formula  space group  case  lab value  theory  remark  computed lowest direct bandgap [eV]
MgHfN2  I-42d  -  -  r²SCAN  -  3.052
Bi4Te2Se  R-3m  -  -  GGA-PBE  doubtful: the gap is so narrow that the bands may be crossed or inverted  0.033
alpha-quartz silicon dioxide  -  -  SiO2 (P42/mnm): optical gap = 8.75 eV (single crystal, 290 K, optical absorption threshold)  LDA  -  6.232
Br₄LiSb  -  nanosheet  -  HSE  -  2.949
rutile germanium oxide  -  +2.4% biaxial strain parallel to (001), zero out-of-plane strain  unstrained GeO2 (rutile, P42/mnm): band gap = 4.68 eV (10 K, optical absorption)  GGA-PBE  -  0.837
I₅KSn₂  I4/mcm, #140  -  -  HSE06@PBE  -  2.286
AsGa₂P  P3m1, #156  -  GaP0.5As0.5 (alloy, F-43m): smallest direct gap = 2.04 eV (polycrystal, 1e+17 carriers per cm³, 300 K, electroreflectance)  PBE0@PBE  -  2.297
AlB₇P₈  P6̄m2, #187  under an applied pressure of 1.5 GPa  -  GFN1-xTB (tight binding)  doubtful: the gap is so narrow that the bands may be crossed or inverted  0.258
KO₆ScZr₂  Pmm2, #25  under an applied pressure of 6 GPa  -  vdW-DF2  -  3.599
Ba₂BiO₆Ta  R3̄, #148  -3% (0001) biaxial strain  Ba2BiO6Ta (R-3): band gap = 3.2 eV (film, 40 nm, optical absorption)  r²SCAN  -  2.894
cesium tetrahydroaluminate  I4̄m2, #119  -  -  optB88-vdW  -  4.565
AsSb₅Se₃Te₃  P3m1, #156  -  -  r²SCANh  doubtful: the step to a band edge, which was taken from another method's bands, may not hold here  0.282
CdMgO₄Zn₂  Pm, #6  +2% (100) biaxial strain  -  HSE06@PBE  -  2.327
AlAs₃In₄Sb₂  C2, #5  -  -  LAK  -  0.788
KPZn  P6₃/mmc, #194  +1% (0001) biaxial strain  -  GW (G0W0@PBEsol)  -  1.429
MgO₈SnTa₂  Amm2, #38  +1% biaxial strain parallel to (010), zero out-of-plane strain  -  r²SCAN0  -  4.946
germanium carbide  R3m, #160  -  -  AM05  -  3.211
BiLi₂NbO₆  Fm3̄m, #225  -  -  LDA+U  -  1.097
tungsten trisulphide  P4/ncc, #130  -  -  PBE+D3(BJ)  -  0.857
Mg₄O₈PbSi  F4̄3m, #216  -  -  SCAN  -  2.285
BGaP₂  P3m1, #156  uniaxial [0001] strain of +1%  -  HSE06@PBE  -  1.820
GeSnTe₂  Cm, #8  -0.5% (100) biaxial strain  -  HSE06@PBE  doubtful: the step to a band edge, which was taken from another method's bands, may not hold here  0.435
rutile TiO2  P42/mnm  +1.5% shear strain between [100] and [001]  unstrained TiO2 (rutile, P42/mnm): smallest direct gap = 3.2 eV  GFN1-xTB (tight binding)  -  1.487
BePb₂S₂Se  P3m1, #156  -  -  HSE06@PBE  -  1.955